| Formula | Symmetry | Theory | Result | observed |
|---|---|---|---|---|
| orthorhombic Rb₂CN₂ | Immm, orthorhombic | hybrid DFT (HSE06) | calculated Eg (direct) 3.73 eV; calculated band gap including spin-orbit coupling 3.71 eV | - |
| triclinic LiSiAsO₅ | P1̄, triclinic | hybrid DFT (HSE06) | calculated Eg (direct) 5.90 eV | - |
| tetragonal Mg₃(SO₄)₂(OH)₂ | P4₃2₁2, tetragonal | hybrid DFT (HSE06) | calculated Eg (direct) 7.84 eV | - |
| triclinic Sn₈Ge | P1, triclinic | hybrid DFT (HSE06) | calculated Eg (direct) 1.10 eV | - |
| monoclinic Ta₂Mo₂O₁₁ | C2/m, monoclinic | hybrid DFT (HSE06) | calculated Eg (direct) 3.37 eV; calculated band gap including spin-orbit coupling 2.58 eV | - |
| TlSbTe2 | P21/c | hybrid DFT (HSE06) | calculated Eg (direct) 0.59 eV; calculated band gap including spin-orbit coupling 0.49 eV | - |
| β-PbO | Pbcm | hybrid DFT (HSE06) | calculated Eg (direct) 3.44 eV; calculated band gap including spin-orbit coupling 2.94 eV | band gap 2.8 eV (massicot); PbO (P4/nmm): smallest direct gap 2.84 eV (300 K, optical absorption) |
| orthorhombic TlCdAsSe₃ | Pmn2₁, orthorhombic | hybrid DFT (HSE06) | calculated Eg (direct) 2.06 eV | - |
| monoclinic HgGaAlGeP₄ | P2₁, monoclinic | hybrid DFT (HSE06) | calculated Eg (direct) 2.03 eV; calculated band gap including spin-orbit coupling 1.90 eV; calculated density 4.81 g cm⁻³; energy above the convex hull of competing phases 8 meV per atom | - |
| raspite (PbWO₄) | - | hybrid DFT (HSE06) | calculated Eg (direct) 3.95 eV | optical gap 3.75 eV (6 K, exciton band from reflectance with Kramers-Kronig analysis) |
| orthorhombic GaO(OH) | Pmn2₁, orthorhombic | hybrid DFT (HSE06) | calculated Eg (direct) 3.65 eV | GaO(OH) (Pnma): band gap 4.9 eV (nanostructure, UV-vis absorption) |
| hexagonal Cs₅As₆I | P6̄m2, hexagonal | hybrid DFT (HSE06) | calculated Eg (direct) 0.44 eV | - |
| rhombohedral Pb₃Ge₁₀Te₁₀S₃ | R3, rhombohedral | hybrid DFT (HSE06) | calculated Eg (direct) 1.11 eV | - |
| cubic CF₄ | I4̄3m, cubic | hybrid DFT (HSE06) | calculated Eg (direct) 12.37 eV | - |
| tetragonal BeSiS₃ | P4₂/mcm, tetragonal | DFT (r2SCAN) | calculated Eg (direct) 3.25 eV | - |
| monoclinic Ti(NO₃)₄ | P2₁/c, monoclinic | hybrid DFT (HSE06) | calculated Eg (direct) 4.72 eV | - |
| marcasite LiO₂ | - | hybrid DFT (HSE06) | calculated Eg (direct) 2.38 eV | - |
| TlSn2Br5 | P21/c | hybrid DFT (HSE06) | calculated Eg (direct) 3.24 eV | - |
| tetragonal YBiV₂O₈ | I4̄, tetragonal | DFT (r2SCAN) | calculated Eg (direct) 2.83 eV | Bi0.5Y0.5VO4 (alloy, I41/amd): band gap 2.7 eV (diffuse reflectance onset) |
| karrooite (MgTi₂O₅) | - | hybrid DFT (HSE06) | calculated Eg (direct) 4.54 eV | band gap 3.4 eV (pseudobrookite) |
| trigonal NaSrScBr₆ | P3̄1c, trigonal | hybrid DFT (HSE06) | calculated Eg (direct) 4.61 eV; calculated band gap including spin-orbit coupling 4.44 eV; calculated density 3.57 g cm⁻³; energy above the convex hull of competing phases 27 meV per atom | - |
| tetragonal Zn₂SnGeP₄ | I4̄, tetragonal | HSE06+D3 | calculated Eg (direct) 2.04 eV; calculated band gap including spin-orbit coupling 1.93 eV; calculated density 4.49 g cm⁻³; energy above the convex hull of competing phases 6 meV per atom | - |
| hexagonal GaTe | P6₃/mmc, hexagonal | hybrid DFT (HSE06) | calculated Eg (direct) 1.48 eV; calculated band gap including spin-orbit coupling 0.78 eV | GaTe (P63/mmc): smallest direct gap 1.45 eV (film, optical transmission) |
| InAl3As4 | I-42m | hybrid DFT (HSE06) | calculated Eg (direct) 2.17 eV; calculated band gap including spin-orbit coupling 2.02 eV | - |
| Ag2CdGeS4 | Pna21 | hybrid DFT (HSE06) | calculated Eg (direct) 2.01 eV | band gap 2.32 eV (UV/vis/NIR diffuse reflectance) |
| monoclinic KMoSbO₅ | P2₁/c, monoclinic | hybrid DFT (HSE06) | calculated Eg (direct) 4.39 eV | - |
| monoclinic La₂AgAuO₆ | C2/m, monoclinic | hybrid DFT (HSE06) | calculated Eg (direct) 2.17 eV | - |
| cubic K₆ZnGa₄Ge₁₇Si₁₂ | F4̄3m, cubic | hybrid DFT (HSE06) | calculated Eg (direct) 1.03 eV | - |
| monoclinic AgCuSiTe₃ | Cc, monoclinic | hybrid DFT (HSE06) | calculated Eg (direct) 0.87 eV | - |
| rhombohedral Mg₄CdS₅ | R3̄m, rhombohedral | hybrid DFT (HSE06) | calculated Eg (direct) 3.46 eV | - |
| monoclinic Li₃Ag₄Fe₂Cr₃O₁₆ | Cm, monoclinic | r2SCAN+U | calculated Eg (direct) 0.60 eV | - |
| rhombohedral PdBr₂ | R3̄, rhombohedral | hybrid DFT (HSE06) | calculated Eg (direct) 2.38 eV | - |